Simulation summary

HSE06@PBE gives AlGa3P4 in P-43m (-2.4% biaxial strain in the (001) plane) a calculated smallest direct gap of 2.057 eV.

Experiment gives unstrained AlLaO3 (R-3c) a band gap of 5.6 eV (single crystal, optical measurement). GGA-PBE predicts that cubic perovskite AlLaO₃ (+3.38% [001]/[110] shear strain) has a calculated band gap of 3.42 eV.